Computed values

Ga3AlAs3Sb in P3m1 was studied in PBEsol, where its atomic volume equals 24.3 Å³/atom.
Within MACE-MPA-0 (machine-learned potential), ordered Hf0.5Zr0.5O2 in Pc, #7 is found to have an atomic volume of 12.0 Å³/atom.
SiGe in P3m1 (+0.75% uniaxial strain along [0001]) was studied in PBEsol, where its atomic volume equals 21.5 Å³/atom.
Within PBEsol, HfZrSi2S8 in P422, #89 is found to have an atomic volume of 17.9 Å³/atom.
Ti4ZnSnN2 in P-6m2 (-1% biaxial strain in the (0001) plane) was studied in optB86b-vdW, where its atomic volume equals 13.5 Å³/atom.
alpha-GeTe in R3m (at 3 GPa) was studied in MACE-MPA-0 (machine-learned potential) (remark: doubtful), where its atomic volume equals 25.7 Å³/atom. In experiments on GeTe (Fm-3m) at ambient pressure, the volume is 27.16 Å³/atom (diffraction).
TiPd in R-3m, #166 was studied in AM05, where its atomic volume equals 15.2 Å³/atom. In experiments on TiPd (Pm-3m), the volume is 16.08 Å³/atom (diffraction).
ordered Sn0.5Ge0.25Si0.25 in Pm, #6 was studied in MACE-MPA-0 (machine-learned potential), where its atomic volume equals 28.2 Å³/atom.
Within LDA, ZrMoTe4 in P-6m2, #187 is found to have an atomic volume of 25.8 Å³/atom.
Within GFN1-xTB (tight binding), In5P2As2Sb in Imm2, #44 (+1.5% biaxial strain in the (001) plane) is found to have an atomic volume of 28.7 Å³/atom.
IrNi3Si4 in Pm, #6 (+2% biaxial strain in the (100) plane) was studied in MACE-MPA-0 (machine-learned potential), where its atomic volume equals 13.1 Å³/atom.
Fe4CoNi3 in P4mm, #99 was studied in PBEsol, where its atomic volume equals 10.8 Å³/atom.
Within LDA, InSc2AlO6 in R3 (+0.5% biaxial strain in the (0001) plane) is found to have an atomic volume of 10.7 Å³/atom.
Sr2ZrSnO6 in P4/mmm, #123 was studied in PBEsol, where its atomic volume equals 13.7 Å³/atom.
BaCaSn2O6 in Fm-3m, #225 was studied in WC, where its atomic volume equals 13.8 Å³/atom.
Within MACE-MPA-0 (machine-learned potential), PbSnTi2O6 in P4/mmm, #123 is found to have an atomic volume of 12.4 Å³/atom.
Within MACE-MPA-0 (machine-learned potential), GdTiO3 in Pm-3m, #221 is found to have an atomic volume of 12.0 Å³/atom.
Within SCAN, Li2SrGa2 in I4/mmm, #139 (+2% biaxial strain in the (001) plane) is found to have an atomic volume of 22.6 Å³/atom.
Within PBEsol, AlAsO4 in I-4 (-3% uniaxial strain along [001]) is found to have an atomic volume of 16.4 Å³/atom. Measurements on unstrained AlAsO4 (P3121) find a volume of 13.66 Å³/atom (diffraction).
K2AuGaCl6 in Fm-3m, #225 was studied in SevenNet-0 (machine-learned potential), where its atomic volume equals 26.7 Å³/atom.
Within PBEsol, Mg3CdHg4O8 in Pm is found to have an atomic volume of 14.8 Å³/atom.
Hg2ZnS2Se in P3m1, #156 (-2% uniaxial strain along [1-100]) was studied in PBE, where its atomic volume equals 25.6 Å³/atom.
Ni3Ag4 in I4/mmm, #139 was studied in PBEsol, where its atomic volume equals 13.9 Å³/atom.
Within PET-MAD-S 1.6 (machine-learned potential), PbSiC2 in P3m1, #156 is found to have an atomic volume of 14.2 Å³/atom.